Calculated properties

DFT-PBE predicts that CaLa3Mn3I [R-3m] has a volume of 27.0 Å³ per atom.
r2SCAN+rVV10 gives monoclinic Pt2ThO6 [P21/m, #11] a volume of 12.7 Å³ per atom.
DFT-r2SCAN gives tetragonal LiBaInSb2 [I-4m2, #119] (treated as non-magnetic) a volume of 30.3 Å³ per atom.
DFT-r2SCAN gives monoclinic Ra2FeGeO6 [P21, #4] a volume of 18.0 Å³ per atom.
DFT-r2SCAN gives tetragonal U4CrSi3 [I4/mcm, #140] a volume of 19.7 Å³ per atom.
DFT-r2SCAN predicts that orthorhombic LuNiSi2 [Cmcm, #63] has a volume of 15.4 Å³ per atom.
DFT-r2SCAN predicts that AgNiF3 [R-3c] has a volume of 12.0 Å³ per atom.
DFT-r2SCAN gives cubic ReTeS [F-43m, #216] a volume of 21.7 Å³ per atom. Measurements on it find a volume of 21.19 Å³/atom (diffraction).
DFT-r2SCAN gives tetragonal ordered LiSr0.5Ca0.5N [P-4m2, #115] a volume of 16.6 Å³ per atom.
r2SCAN+U gives orthorhombic K2Ni2TeO6 [Cmcm, #63] a volume of 13.6 Å³ per atom.
r2SCAN+rVV10 predicts that orthorhombic BeBrF [Cmc21, #36] has a volume of 18.6 Å³ per atom.
DFT-PBE predicts that Nb5VSn2 [P-4m2] has a volume of 18.3 Å³ per atom.
DFT-r2SCAN predicts that Tm2O2(CN2) [P-3m1] has a volume of 13.2 Å³ per atom.
DFT-HSE06 predicts that rhombohedral PdSnF6 [R-3, #148] has a volume of 15.5 Å³ per atom.
r2SCAN+rVV10 gives Ba2SnTe3 [Pmn21] a volume of 40.3 Å³ per atom.
r2SCAN+rVV10 gives tetragonal NaYCr2N4 [I-4, #82] a volume of 12.6 Å³ per atom.
DFT-r2SCAN gives rhombohedral PbTcO3 [R-3c, #167] a volume of 12.6 Å³ per atom.
DFT-r2SCAN predicts that tetragonal Mn4Os [I4/m, #87] has a volume of 13.9 Å³ per atom.
r2SCAN+U gives Pb4Fe5O11 [I-4] a volume of 15.4 Å³ per atom.
DFT-r2SCAN gives cubic Lu6Co22P [Fm-3m, #225] a volume of 13.5 Å³ per atom.
DFT-r2SCAN predicts that Mn3B4 [Immm] has a volume of 8.1 Å³ per atom. Experimentally, it has a volume of 8.24 Å³/atom (diffraction).
DFT-PBE predicts that trigonal BaCaSiO4 [P3m1, #156] has a volume of 15.0 Å³ per atom. When BaCaSiO4 (P63mc) is measured, the volume is 13.17 Å³/atom (diffraction).
r2SCAN+rVV10 gives orthorhombic K2SiN2 [Ibam, #72] a volume of 16.1 Å³ per atom.
r2SCAN+rVV10 gives orthorhombic SiP2 [Pmc21, #26] a volume of 21.3 Å³ per atom. Experiment gives SiP2 (Pa-3) a volume of 15.36 Å³/atom (diffraction).
DFT-PBEsol predicts that monoclinic Dy2O3 [C2/m, #12] has a volume of 13.5 Å³ per atom. Measurements on Dy2O3 (Ia-3) find a volume of 15.01 Å³/atom (diffraction).
DFT-r2SCAN predicts that Sr2Ir2SnC [Immm] has a volume of 23.3 Å³ per atom.
DFT-r2SCAN gives tetragonal CsRh4Zn2Ge2 [P4/mmm, #123] a volume of 19.9 Å³ per atom.
r2SCAN+rVV10 gives triclinic Cd13Sb10 [P1, #1] a volume of 28.2 Å³ per atom.
r2SCAN+rVV10 predicts that NiRhTe4 [C2/m] has a volume of 23.5 Å³ per atom.
DFT-r2SCAN predicts that tetragonal Cs2NiH4 [I4/mmm, #139] has a volume of 23.1 Å³ per atom.
DFT-r2SCAN predicts that triclinic Na2Pd(SeO4)2 [P-1, #2] has a volume of 14.9 Å³ per atom. As measured, it has a volume of 14.77 Å³/atom (193 K, diffraction).
r2SCAN+U gives cubic V2BO4 [Fd-3m, #227] a volume of 8.4 Å³ per atom.